First-principles data

* LiAlSi3O8 in P-1: r2SCAN meta-GGA atomic volume 11.7 Å3/atom
* MgRhAl in I4mm: DFT (PBEsol) atomic volume 15.4 Å3/atom
* Ca5Nb35C39 in P4/m: DFT-LDA atomic volume 11.2 Å3/atom
* Y2Pd2O5 (yttrium palladium oxide) in P42/m: r2SCAN meta-GGA atomic volume 12.4 Å3/atom
* Sc4TaC4 (scandium tantalum carbide) in R-3m: r2SCAN meta-GGA atomic volume 14.2 Å3/atom
* Zr6Mo12O47Se in Cm: r²SCAN+rVV10 atomic volume 15.7 Å3/atom
* La2ThO5 (lanthanum thorium oxide) in R-3m: r2SCAN meta-GGA atomic volume 15.8 Å3/atom
* CsTh2AsP2 in P-3m1: r²SCAN+rVV10 atomic volume 31.4 Å3/atom
* ZnWO4 in P2/c: r2SCAN meta-GGA atomic volume 11.0 Å3/atom [lab value: volume = 11.03 Å³/atom (diffraction)]
* ZrGa3 in I4/mmm: r2SCAN meta-GGA atomic volume 17.2 Å3/atom [lab value: volume = 17.21 Å³/atom (diffraction)]
* Lu2IrAl3 intermetallic in P63/mmc: r2SCAN meta-GGA atomic volume 18.1 Å3/atom
* YCrTeO6 in P-31c: r2SCAN meta-GGA atomic volume 12.3 Å3/atom
* Hf2TiAlB4 (hafnium titanium aluminum boride) in P63/mmc: r2SCAN meta-GGA atomic volume 11.8 Å3/atom
* Lu2ScAlO6 (lutetium scandium aluminum oxide) in P21/c: r²SCAN0 atomic volume 10.8 Å3/atom
* Zn15PtHf16O48 in P1: HSE06 hybrid DFT atomic volume 11.7 Å3/atom
* LiAl2SbTe2 in I-4m2: HSE06+D3 atomic volume 28.0 Å3/atom
* Pd3PtSb4 (palladium platinum antimonide) in P2/m: OFR2 atomic volume 20.3 Å3/atom
* LiFeO2 (lithium iron oxide) in Fd-3m: r²SCAN+U atomic volume 9.1 Å3/atom
* double perovskite Ca2GaTaO6: r2SCAN meta-GGA atomic volume 11.5 Å3/atom
* Cu15RhB16Se16S16 in P1: r²SCANh atomic volume 15.5 Å3/atom
* CaCd15Ge15SiAs32 in P1: HSEsol atomic volume 24.8 Å3/atom
* Ni4Al2Ti9O25 (nickel aluminum titanium oxide) in P21: r²SCAN+U atomic volume 11.1 Å3/atom
* LaTh3C4 (lanthanum thorium carbide) in Cm: r²SCAN+rVV10 atomic volume 20.8 Å3/atom
* BiSbO4 in P2/c: r2SCAN meta-GGA atomic volume 13.6 Å3/atom [lab value: BiSbO4 (C2/c): volume = 12.86 Å³/atom (293 K, diffraction)]